{"compound": "α-Zr", "space_group": "P63/mmc", "system": "+2% biaxial strain in the (0001) plane, other dimensions held", "method": "DFT (PBEsol)", "calculated band gap [eV]": 0.0, "lab value": "unstrained Zr (P63/mmc): band gap = 0 eV (a metal, no gap)"}
{"compound": "SeZn", "system": "(111)-plane biaxial strain: +2%, cell clamped out of plane", "method": "HSEsol", "calculated band gap [eV]": 2.1, "lab value": "unstrained SeZn (F-43m): band gap = 2.82 eV"}
{"compound": "cubic AgBiBr₆Cs₂", "space_group": "Fm3̄m", "system": "pressure: 6 GPa", "method": "MS2", "calculated band gap [eV]": 1.1, "lab value": "AgBiBr6Cs2 (cubic double perovskite, Fm-3m) at ambient pressure: band gap = 2.22 eV (powder, UV-Vis absorption)"}
{"compound": "ZrTiN2", "space_group": "P-6m2", "system": "on the lattice of ZrMoN2", "method": "DFT (r2SCAN)", "calculated band gap [eV]": 0.0}
{"compound": "hexagonal ordered Si₀.₅Sn₀.₅", "space_group": "P6̄m2", "system": "under biaxial strain of -2.4% in the (0001) plane", "method": "PBE0", "calculated band gap [eV]": 1.3}
{"compound": "marcasite-type As₂Ru", "method": "PBE0@PBE", "calculated band gap [eV]": 1.6, "lab value": "optical gap = 0.8 eV (powder, 295 K, approximate, diffuse reflectance)"}
{"compound": "antifluorite Na₂Se", "method": "HSE06@PBE", "calculated band gap [eV]": 2.9}
{"compound": "cubic Rb₂S", "space_group": "Fm3̄m", "system": "with the lattice vectors of Rb₂Se", "method": "GLLB-SC", "calculated band gap [eV]": 5.3}
{"compound": "delafossite AgInO2", "space_group": "R-3m", "method": "DFT (LDA)", "calculated band gap [eV]": 0.3, "lab value": "band gap = 2.0 eV"}
{"compound": "hexagonal Si₂Ta", "space_group": "P6₂22", "system": "with the lattice vectors of CrSi₂", "method": "DFT (PBE)", "calculated band gap [eV]": 0.0}
{"compound": "stishovite (O₂Si)", "space_group": "P4₂/mnm", "system": "+2% strain along [110], no Poisson relaxation", "method": "DFT (PBEsol)", "calculated band gap [eV]": 5.1, "lab value": "unstrained O2Si (P42/mnm): optical gap = 8.75 eV (single crystal, 290 K, optical absorption threshold)"}
{"compound": "NaCl-type OSr", "system": "under biaxial strain of -0.5% in the (111) plane", "method": "PBEsol+D3(BJ)", "calculated band gap [eV]": 3.2, "lab value": "unstrained OSr (Fm-3m): band gap = 5.8 eV"}
{"compound": "trigonal Al₂InN₃", "space_group": "P3m1", "system": "under biaxial strain of -3% in the (0001) plane", "method": "hybrid DFT (HSE06)", "calculated band gap [eV]": 2.2}
{"compound": "half-Heusler PdSnTi", "method": "GW (G0W0@PBE)", "calculated band gap [eV]": 0.6}
{"compound": "orthorhombic MgTe", "space_group": "Cmc2₁", "method": "HSE06@PBE", "calculated band gap [eV]": 3.3, "lab value": "MgTe (phase not stated): band gap = 3.5 eV (approximate value)"}
{"compound": "cubic BiNSr₃", "space_group": "Pm3̄m", "method": "PBE0", "calculated band gap [eV]": 1.5, "lab value": "band gap = 0.89 eV (powder, diffuse reflectance)"}
{"compound": "tetragonal AlMoRu₂", "space_group": "P4/mmm", "method": "DFT (PBEsol)", "calculated band gap [eV]": 0.0}
{"compound": "rhombohedral N₃NbTa₂", "space_group": "R32", "system": "under biaxial strain of +1.2% in the (0001) plane", "method": "hybrid DFT (HSE06)", "calculated band gap [eV]": 0.0}
{"compound": "TiZr3N4", "space_group": "P4/mmm", "method": "DFT (PBE)", "calculated band gap [eV]": 0.0}
{"compound": "trigonal CHfTa", "space_group": "P3m1", "method": "DFT (r2SCAN)", "calculated band gap [eV]": 0.0}
{"compound": "NaN3", "space_group": "R-3m", "method": "HSE06@PBE", "calculated band gap [eV]": 5.3}
{"compound": "tetragonal Br₄K₂Pd", "space_group": "P4/mmm", "method": "WC", "calculated band gap [eV]": 1.2, "lab value": "optical gap = 1.82 eV (single crystal, 8 K, optical absorption)"}
{"compound": "zinc-blende BeO", "method": "GW (G0W0@PBE)", "calculated band gap [eV]": 9.5, "lab value": "BeO (wurtzite, P63mc): band gap = 10.6 eV"}
{"compound": "monoclinic As₂Nb", "space_group": "C2/m", "method": "DFT (PBE)", "calculated band gap [eV]": 0.0, "lab value": "band gap = 0 eV (a metal, no gap)"}